First-principles data

We ran rev-vdW-DF2 on the dissociation of MoF6* into MoF5* and F* on the Si-terminated (112) surface of tetragonal MoSi2 precovered with 7.3 F atoms/nm² (simulation cell of 1.24 nm² in the surface plane) (remark: this method missed its lab check on clean surfaces' barriers; the surface itself rearranges; the layer rearranges into a higher form than its reference, and a lower one may exist; may include a further rebuilding of the surface; any barrier to entering the layer is left out; the saddle is mainly another motion than the bond's breaking) and found that its transition-state energy relative to the gas-phase reactant is -0.50 eV. When substitutional Sn on the Zr site (Sn_Zr) in monoclinic ZrO2 (M_tot = 0 μ_B at q = 0, M_tot = 1 μ_B at q = -1) is calculated with r²SCAN (remark: one charge is never the lowest (negative U); from an extrapolated curve; such barriers missed their lab check, and real ones can be far lower), the height of the crossing point above the initial-state minimum in the configuration coordinate diagram, electron capture at q = 0 is 0.09 eV and the Marcus electron-capture barrier, q = 0 is 0.12 eV. We ran HSE06 ΔSCF on r2SCAN+rVV10 geometries on an O atom (in C5H10O2; bonded to H and C; donating an H bond to O) of reacted tBuCOOH (turned into C6H13O2 (with CH3 from the slab, on Si)) on amorphous SiO2 slab with 2.1 –OSiMe3/nm² and 2.1 OH/nm² on its surface (coverage 0.69 × 10¹⁴ cm⁻²) (remark: its lab check passed, but had no case like this; one small patch, and a learned potential made the glass; the surface is metastable, as it has a lower form; other products may be lower) and found that its BE(O 1s) relative to E_vac of the surface prior to adsorption (single-line experimental calibration) is 537.09 eV and its oxygen 1s core-electron binding energy shift (ΔCEBE) from the same level in the substrate is -0.45 eV. We ran r2SCAN+rVV10 on a freestanding (101)-oriented nonpolar Pbcn HfO2 thin film with a thickness of 8 cation layers (3 adsorbed H2O per face per 41 Å² surface unit cell, indices based on a 4.9 × 5.7 × 5.2 Å unit cell) (remark: not checked against measurements; the bare film is only metastable; sensitive to the arrangement of H) and found that its ionisation potential shift relative to the clean slab (measured from the bulk valence band maximum, averaged over the two faces) is -0.32 eV. We ran r²SCAN on V_Ga near the interface of SiO2 on polar GaN surfaces (3.9 Å into the GaN from interface 2, the N face, (000-1), of GaN against SiO2, at a site bonded to 4 N, Fermi level at the VBM of GaN, against α-Ga) (remark: one site in one model; the defect moves or rebonds away from this site; not converged with the cell's size; an unsure charge correction; not checked against measurements) and found that its E^f (q = +4) is 6.48 eV and its E^f (q = +3) is 6.12 eV. We ran optB88-vdW//rev-vdW-DF2 on atomic Al adsorbed on Al-terminated γ-TiAl(110) precovered with 17.5 Al per nm² (simulation cell of 1.37 nm² in the surface plane) (remark: the same calculation in rev-vdW-DF2 missed its lab check on clean surfaces) and found that its E_f vs. bulk Al is 0.06 eV and its adsorption energy difference from the bare surface (positive if weaker) is -0.14 eV. When the MoSSe/MoSSe bilayer (AbA BcB, bottom layer Se-Mo-S, top layer S-Mo-Se, both read upward) (with -4% biaxial strain applied, stacking notation starts at the bottom, capitals mark anions) is calculated with rev-vdW-DF2 with spin-orbit coupling (remark: not checked against measurements), the valence band maximum at the Γ point with respect to the top-surface vacuum level is -5.140 eV, the fraction of the VBM state localized on layer 1 from the bottom is 48 %, the fraction of the VBM state localized on layer 2 from the bottom is 52 %, the CB edge position (0.56 of the way from the zone centre to K) vs. top vacuum level is -4.042 eV, the proportion of the conduction-band-edge state localised in layer 1 from the bottom is 59 % and the proportion of the conduction-band-edge state localised in layer 2 from the bottom is 41 %. When the reactant complex of the gas-phase ligand exchange Cu(P(CH3)3)(acac) + AlCl3 → Cu(P(CH3)3)Cl + Al(acac)Cl2 (singlet; acac: acetylacetonate) is calculated with PBE0-D3(BJ)//ωB97X-D3(BJ) (remark: not checked against measurements), the enthalpy at 298 K with respect to the infinitely separated reactants is -212.1 kJ mol⁻¹. In experiments on CoTi (Pm-3m), a = 2.986 Å (powder, X-ray diffraction). We ran r²SCAN on cubic CoTi [No. 221] (remark: run without spin, though r2SCAN and PBEsol would make the crystal ferromagnetic) and found that its unit-cell parameter a is 2.954 Å. We ran transition-state theory on r2SCAN+rVV10 on one Cl2 molecule in amorphous SiO2 with one OH group to six Si (modelled as Si36O75H6) (at one cell's bottleneck, centred 0.73 Å from the nearest atom of the undisturbed glass, closest contact Cl to H 2.31 Å) (remark: not checked against measurements; the glass is a bond-switching model; uncertain by an order of magnitude or more; a real film may be far more permeable) and found that its common logarithm of that cell's permeation coefficient in mol/(m s Pa) for a dilute gas at 200 °C is -25.8 and its common logarithm of that cell's permeation coefficient in mol/(m s Pa) for a dilute gas at 400 °C is -22.8. We ran r2SCAN+rVV10 on one Li atom on free-standing monolayer 1H-MoS2 with two S vacancies, one in each face and as close as they can be, at 6% biaxial tension (remark: not checked against measurements) and found that its out-of-plane migration barrier through the layer from the landing site is 1.17 eV. We ran r²SCAN on Ni on Ga's site in zinc-blende GaP [F-43m] (net spin 2 μB at charge -1 and 1 μB at charge -2) (remark: such barriers missed their lab check, and real ones can be far lower) and found that its Marcus electron-capture barrier, q = -1 is 0.21 eV and its Marcus hole-capture barrier, q = -2 is 2.16 eV. We ran HSE06 on r2SCAN geometries on an O atom (bonded to 1 In and 2 Ga; 3.92 Å from the defect) at an O vacancy holding one H (charge -1; as H on metal; the missing O was bonded to 2 In and 1 Ga; nearest metals In at 1.9 Å, In at 1.9 Å, Ga at 1.9 Å, In at 3.3 Å and Ga at 3.5 Å) in amorphous In-Ga oxide (In:Ga = 1:2) (remark: such values missed their lab check; a learned potential made the glass; metals trap two of the electrons, and in HSE06 such forms are almost never as stable as charge +1) and found that its C_Q (e²qQ/h) of ¹⁷O is 5.16 MHz. When the reaction NH2* + MeOH → OMe* + NH3 (surface group's replacement) on amorphous Si2N2O with 1.7 NH2, 3.4 OH and 3.4 NH per nm² (periodic cell with a 1.18 nm² cross section) is calculated with RPBE//r2SCAN+rVV10 (remark: not checked against measurements; a more strongly bound state lies off this path; one patch of a glass that a learned potential made; the gas binds more strongly elsewhere, from where a barrier would be higher), the adsorption energy E_ads of the reactant (negative = exothermic) is -0.28 eV. We ran HSE06 on O-deficient site (V_O) with added Se close to the a-SiO2/a-InGaZnO4 interface (d_int = 0.8 Å (in a-InGaZnO4, from interface #1)) (remark: one site in one model; not checked against measurements) and found that its selenium binding energy (positive when bound, relative to the free atom) for a charge-conserving reaction at q = +1 is 2.86 eV and its selenium binding energy (positive when bound, relative to the free atom) for a charge-conserving reaction at q = 0 is 3.76 eV. We ran HSE06 ΔSCF on r2SCAN geometries on an O atom (neighbours In at 2.13 Å (which has 6 O), In at 2.13 Å (6 O), In at 2.14 Å (5 O), In at 2.45 Å (6 O)) in amorphous InGaO_x (In/Ga = 2/1) (pristine, quenched model 7) (remark: not checked against measurements; a learned potential made the glass) and found that its ΔE_B(O 1s) with respect to the pristine-film O average is -0.06 eV.